Simulation summary

Within DFT-r2SCAN, cubic ordered VCoSi0.25Ge0.75 [P-43m] (at 16 GPa) (remark: without LO-TO splitting) is found to have a highest optical phonon frequency at Γ of 433 cm^-1. monoclinic CsIr3Rb2S6 [Cm] (+2% (001) biaxial strain) was studied in DFT-r2SCAN (remark: without LO-TO splitting), where its highest optical phonon frequency at Γ equals 353 cm^-1. Within BEEF-vdW, cubic AgCuSb [F-43m] (-4.5% (001) biaxial strain) (remark: without LO-TO splitting) is found to have a highest optical phonon frequency at Γ of 176 cm^-1. tetragonal Ga3RhSr [I4mm] was studied in DFT-HSE06 (remark: without LO-TO splitting), where its highest optical phonon frequency at Γ equals 218 cm^-1. Within DFT (LDA), tetragonal AuBiOSe [P4/nmm] (lattice fixed to that of AgBiOSe) (remark: without LO-TO splitting) is found to have a highest optical phonon frequency at Γ of 413 cm^-1. Within HSEsol, tetragonal AgPd2Y [P4/mmm] (remark: without LO-TO splitting) is found to have a highest optical phonon frequency at Γ of 194 cm^-1. monoclinic AuBaNaSeTe [P2] ([010] axis strained uniaxially by -1.6%) was studied in DFT-PBEsol (remark: without LO-TO splitting), where its highest optical phonon frequency at Γ equals 226 cm^-1. cubic AlCoMn2 [F-43m] was studied in PET-OMat-S+D3(BJ) (machine-learned potential) (remark: without LO-TO splitting), where its highest optical phonon frequency at Γ equals 379 cm^-1. hexagonal Ni5Ta [P-62m] was studied in DFT-r2SCAN (remark: without LO-TO splitting), where its highest optical phonon frequency at Γ equals 295 cm^-1. Within HSE12, orthorhombic distrontium cuprate [Immm] (+2.4% (001) biaxial strain) (remark: without LO-TO splitting) is found to have a highest optical phonon frequency at Γ of 518 cm^-1. trigonal As2Na2Th [P-3m1] was studied in vdW-DF-cx (remark: without LO-TO splitting), where its highest optical phonon frequency at Γ equals 197 cm^-1. SiC [Imm2] (-0.8% biaxial strain in the (100) plane) was studied in DFT-PBEsol (remark: without LO-TO splitting), where its highest optical phonon frequency at Γ equals 938 cm^-1. In experiments on unstrained SiC (3-layer polytype, F-43m), the highest zone-centre phonon is 795 cm⁻¹ (Raman). Within PET-OMat-S (machine-learned potential), tetragonal C3Ti2W2 [I4/mmm] (remark: without LO-TO splitting) is found to have a highest optical phonon frequency at Γ of 811 cm^-1. Within rVV10, fluorite-type strontium chloride ([110] axis strained uniaxially by -1.6%) (remark: without LO-TO splitting) is found to have a highest optical phonon frequency at Γ of 188 cm^-1. Within r2SCAN+D3(BJ)-ATM, thortveitite-type scandium disilicate (+3% (100) biaxial strain) (remark: without LO-TO splitting) is found to have a highest optical phonon frequency at Γ of 1157 cm^-1. Within DFT-HSE06, tetragonal ordered Hg0.2Zn0.8Te [I-4m2] (at 4 GPa) (remark: without LO-TO splitting) is found to have a highest optical phonon frequency at Γ of 212 cm^-1.